First-principles data

We ran r2SCAN+U+rVV10 on Cs₂MnVBr₆ [No. 225] and found that its formation enthalpy is -1.58 eV/atom.

We ran DFT-r2SCAN on MgTi₂NH [No. 156] and found that its formation enthalpy is -0.87 eV/atom.

We ran DFT-r2SCAN on LaScSiH [No. 139] and found that its formation enthalpy is -0.74 eV/atom.

When Bi₄I₃Br [No. 36] is calculated with r2SCAN+rVV10, the formation enthalpy is -0.38 eV/atom.

When Ba₂Pd [No. 62] is calculated with DFT-r2SCAN, the formation enthalpy is -0.37 eV/atom.

When cubic CsSnI3 [Pm-3m] is calculated with optB86b-vdW, the formation enthalpy is -0.96 eV/atom.

We ran DFT-PBEsol on Zr₃Ni₁₆Ru₄P₆ [No. 8] and found that its formation enthalpy is -0.64 eV/atom.

When LiMgPd [No. 129] is calculated with DFT-r2SCAN, the formation enthalpy is -0.39 eV/atom.

We ran DFT-r2SCAN on Zr6NiTe2 [P-62m] and found that its formation enthalpy is -0.66 eV/atom.

When SrBeAsP [No. 11] is calculated with DFT-r2SCAN, the formation enthalpy is -0.84 eV/atom.

When Na3Ca2SbO6 [C2/m] is calculated with DFT-r2SCAN, the formation enthalpy is -2.32 eV/atom.

When LaSnI₅ [No. 63] is calculated with r2SCAN+rVV10, the formation enthalpy is -1.15 eV/atom.

We ran DFT-r2SCAN on NbGeAs [P4/nmm] and found that its formation enthalpy is -0.51 eV/atom.

We ran r2SCAN+rVV10 on Ti₃Mo₃Al₂ [No. 155] and found that its formation enthalpy is -0.28 eV/atom.

In the lab, PdAl (phase not stated) shows a formation enthalpy of -0.95 eV/atom. When B2 PdAl is calculated with r2SCAN+rVV10, the formation enthalpy is -0.89 eV/atom.

We ran r2SCAN+rVV10 on NaUO₃F [No. 160] and found that its formation enthalpy is -3.17 eV/atom.

When Ba₃SrPtHg₃ [No. 166] is calculated with r2SCAN+rVV10, the formation enthalpy is -0.59 eV/atom.

We ran r2SCAN+rVV10 on Pr₂SiO₄(CN₂) [No. 2] and found that its formation enthalpy is -2.60 eV/atom.

As measured, BiTeI (P3m1) has a formation enthalpy of -82.58 kJ/mol (298 K, EMF data of Aliev and Babanly 2008). We ran vdW-DF-cx on BiTeI [No. 164] and found that its formation enthalpy is -0.34 eV/atom.

We ran DFT-r2SCAN on MgGa₂Te₄ [No. 121] and found that its formation enthalpy is -0.58 eV/atom.

When Sr₂Pd₂Pt₂P₃ [No. 119] is calculated with DFT-r2SCAN, the formation enthalpy is -1.04 eV/atom.

When CoNiSiP [Pmc21] is calculated with DFT-r2SCAN, the formation enthalpy is -0.47 eV/atom.

We ran DFT-r2SCAN on Ba₃Bi₂ZrO₉ [No. 158] and found that its formation enthalpy is -2.51 eV/atom.

We ran DFT-r2SCAN on SrAlHO₂ [No. 51] and found that its formation enthalpy is -2.50 eV/atom.